Computed values

DFT-PBE predicts that PrAsOS2 [P21/c] has a volume per atom of 23.0 Å^3/atom.

r2SCAN+U gives Cs2Co2O5 [C2/m] a volume per atom of 19.3 Å^3/atom.

DFT-r2SCAN predicts that LuZr₂N₂ [R3̄m] has a volume per atom of 15.0 Å^3/atom.

DFT-r2SCAN predicts that Fe₃GeN [I4/mcm] (without spin polarization) has a volume per atom of 10.0 Å^3/atom.

r2SCAN+rVV10 gives MnBi [P4/nmm] a volume per atom of 28.4 Å^3/atom. Experimentally, MnBi (P63/mmc) has a volume of 24.50 Å³/atom (diffraction).

r2SCAN+rVV10 gives TiMnIr₄Al₂ [P4/mmm] a volume per atom of 13.9 Å^3/atom.

DFT-r2SCAN predicts that Gd₃NiRh₂Sn₃ [P6̄2m] has a volume per atom of 20.8 Å^3/atom.

r2SCAN+rVV10 predicts that Rb₂V₂O₅ [C2/m] has a volume per atom of 15.7 Å^3/atom.

r2SCAN+rVV10 gives Ta₂S₄I [P3m1] a volume per atom of 22.0 Å^3/atom.

DFT-PBE gives Mo₃O₅F [Pmn2₁] a volume per atom of 11.4 Å^3/atom.

DFT-r2SCAN gives VFeAs2 [Pmc21] a volume per atom of 15.5 Å^3/atom.

DFT-r2SCAN gives K2Ca3Ge8 [Pm] a volume per atom of 27.2 Å^3/atom.

DFT-r2SCAN gives Lu₂NiGa₃ [Cm] a volume per atom of 17.9 Å^3/atom.

DFT-PBE predicts that Sc₈Ni₅Si₇ [Amm2] has a volume per atom of 16.2 Å^3/atom.

r2SCAN+U gives NiFeOF₃ [P4̄2₁m] a volume per atom of 11.1 Å^3/atom.

DFT-PBE predicts that Ca₄OCl₆ [R3] has a volume per atom of 25.8 Å^3/atom.

DFT-r2SCAN predicts that NaCl-type AgI has a volume per atom of 28.8 Å^3/atom. Experiment gives AgI (P6mm) a volume of 34.45 Å³/atom (diffraction).

r2SCAN+U+rVV10 predicts that CdMnI₄ [C2/m] has a volume per atom of 35.0 Å^3/atom.

r2SCAN+D4 predicts that C₂I₅Cl₉ [P1] has a volume per atom of 33.4 Å^3/atom.

r2SCAN+rVV10 gives Ba₂CuO₃Br [C2/m] a volume per atom of 21.5 Å^3/atom.

DFT-PBE gives NaCr₂O₄ [C2/m] a volume per atom of 11.7 Å^3/atom.

DFT-r2SCAN gives RbFeF₃ [C2/m] a volume per atom of 15.1 Å^3/atom.

r2SCAN+rVV10 gives SrHgCdF₆ [P6̄] a volume per atom of 12.8 Å^3/atom.

DFT-PBE predicts that TmMgZn [P6̄2m] has a volume per atom of 22.1 Å^3/atom.